First-principles data

W<sub>4</sub>SeS<sub>7</sub> (R3m) by HSE06@PBE -> calculated band gap 1.38 eV
PbFCl-type BaFI by r2SCAN -> calculated smallest direct gap 4.508 eV
Pd<sub>2</sub>TeSe<sub>3</sub> (Pc), -3% biaxial strain in the (001) plane by rev-vdW-DF2 -> strain normal to the (001) plane 6.216 %
KNbO3 (Amm2), +4.5% shear strain between [001] and [010] by PBE -> mean distance to the nearest neighbour 2.076 Å, shortest distance from K to its first shell of neighbours 2.771 Å, longest distance from K to its first shell of neighbours 3.055 Å
Zn<sub>5</sub>Ti<sub>3</sub> (P4/mmm) by PET-OMat-S (machine-learned potential) -> volume 15.3 Å³/atom
InTlLi<sub>2</sub> (F-43m) by PBE -> density of states within about 0.2 eV of the Fermi level 0.256 states/eV per atom, mean Fermi velocity 7.357 10⁵ m/s, elastic constant C11 25.94 GPa, elastic constant C12 29.92 GPa, elastic constant C44 15.98 GPa
CrWNbN<sub>3</sub> (P3m1) by r2SCAN (remark: not the ground state; doubtful: the cells may be in different spin or electronic states, so their differences needn't come from the stated change) -> density 10.46 g/cm³, mean distance to the nearest neighbour 2.127 Å, lattice constant a 2.865 Å, lattice constant c 8.283 Å
ZrOS (P-4m2) by PBE (remark: doubtful: it relaxed to a cell whose proportions differ from the given one's by over 8%) -> calculated smallest direct gap 1.712 eV
MnP-type NiSi (Pnma), -1.2% biaxial strain in the (100) plane by PBE -> lattice constant a 5.212 Å, lattice constant b 3.349 Å, lattice constant c 5.536 Å, density 5.966 g/cm³, mean distance to the nearest neighbour 2.285 Å, shortest distance from Si to its first shell of neighbours 2.285 Å [lab value: NiSi (orthorhombic Pnma): a = 5.178, b = 3.331 Å (Pnma setting, powder XRD, on the paper's own axes); unstrained NiSi (orthorhombic, Pnma): density 5.92 g/cm³ (theoretical density)]
MgCd2Zn3Se6 (P31m), +1.2% uniaxial strain along [1-100] by LDA -> lattice constant c 6.711 Å, density 5.293 g/cm³, mean distance to the nearest neighbour 2.455 Å, shortest distance from Cd to its first shell of neighbours 2.569 Å, longest distance from Cd to its first shell of neighbours 2.597 Å, mean transverse strain -0.398 %
Gd3NiSn2 (Pnma) by PBE+U -> magnetic moment 3.71 μB/atom
CuPt-ordered In<sub>2</sub>AsSb by PBEsol -> density 5.650 g/cm³, mean distance to the nearest neighbour 2.684 Å, lattice constant a 4.456 Å, lattice constant c 21.86 Å, mean distance from the In site to its 4 nearest neighbours 2.732 Å